First-principles data

[SevenNet-0 (machine-learned potential)] Zr3AlN (Cmcm, no. 63): mean atomic volume = 17.7 Å³ per atom
[SevenNet-0+D3(BJ) (machine-learned potential)] HoSCl (Pmmn, no. 59), uniaxially strained by +1.5% along [001]: mean atomic volume = 25.8 Å³ per atom
[r2SCAN meta-GGA] silver aluminum sulfide (P3m1, no. 156), +1.5% [1-100]/[0001] shear strain: CBM effective mass = 0.22 m_e
[GGA-PBEsol] In2Al5P6As (R3m, no. 160): CBM effective mass = 0.34 m_e
[HSE06 hybrid DFT] MnFe2PdPt2 (P4mm, no. 99), keeping the MnFe2PdNi2 lattice (remark: doubtful: it relaxed to a cell whose proportions differ from the given one's by over 8%): calculated bandgap = 0.00 eV
[HSE12] ScAgZnAl (F-43m), on the lattice of ScCuZnAl: bulk modulus = 142 GPa
[MS-PBEl] Zr2SnS4Te2 (Cm, no. 8): mean density of states in a window of roughly ±0.2 eV centred on EF = 0.199 states/eV per atom
[DFT-LDA] Mn2CuPdNi2 (P4/mmm, no. 123), pressurized to 4 GPa: net spin moment = 1.45 Bohr magnetons per atom
[r2SCAN+D3(BJ)] C18H14O2Se2 (P-1, no. 2), (001) in-plane biaxial strain of +1.5%: mean atomic volume = 10.8 Å³ per atom
[AM05] AgAuNiSn (P3m1, no. 156), pressurized to 5 GPa: calculated bandgap = 0.00 eV
[HSE06 hybrid DFT] trirutile zinc tantalate, (100) in-plane biaxial strain of +1.5%: energy at which optical absorption first reaches 10 per micrometre = 4.937 eV, power reflection coefficient at 589 nm = 14.31 %, optical constant n at 589 nm = 2.217, extinction coefficient k at 589 nm = 0.000, optical constant n at 193 nm = 2.612, extinction coefficient k at 193 nm = 1.397
[r2SCAN meta-GGA] NaAl2TaO6 (R-3, no. 148): hole eff. mass (directional harmonic avg.) = 2.396 m_e
[mBEEF] V2TiSe4Te2 (P-6m2) (remark: doubtful: it includes the strain energy of another functional's geometry): heat of formation = -0.64 eV per atom
[M06-SX] PbCd2Se3 (P21/m, no. 11): calculated direct band gap = 1.674 eV
[GGA-PBEsol] Sr2Ca2Mg2P2BiSb (Cm, no. 8): mean atomic volume = 28.2 Å³ per atom
[HSE06 hybrid DFT] Co3CuAg4 (P3m1, no. 156) (remark: doubtful: it includes the strain energy of another functional's geometry): heat of formation = 0.15 eV per atom
[r2SCAN+D3(BJ)] skippenite (Bi2Se2Te) (R-3m, no. 166), +4.5% equibiaxial strain in (11-20), other strain components zero: CBM effective mass = 0.17 m_e
[vdW-DF-cx] La3Fe2Ge2 (Immm, no. 71): mean density of states in a window of roughly ±0.2 eV centred on EF = 0.872 states/eV per atom
[HSE06 hybrid DFT] ordered PbSe0.5Te0.5 (R-3m, no. 166): calculated bandgap = 0.98 eV [observed: PbSe0.5Te0.5 (alloy, Fm-3m): band gap 0.3 eV (300 K, optical gap)]
[r2SCAN meta-GGA] Cu7AuIn (Imm2, no. 44): calculated bandgap = 0.00 eV
[HSE06 hybrid DFT] Sr2GaNbO6 (I4/m, no. 87): mean atomic volume = 12.2 Å³ per atom
[HSE12s] Cu2Cr3SbSe8 (R-3m, no. 166), ↑↑↓ spin order: calculated bandgap = 0.00 eV
[r2SCAN meta-GGA] PbCd4S3Se2 (R3m): hole eff. mass (directional harmonic avg.) = 0.443 m_e
[MACE-MPA-0 (machine-learned potential)] ordered Sn1.5Ge3.5C3 (R3m, no. 160): bulk modulus = 93 GPa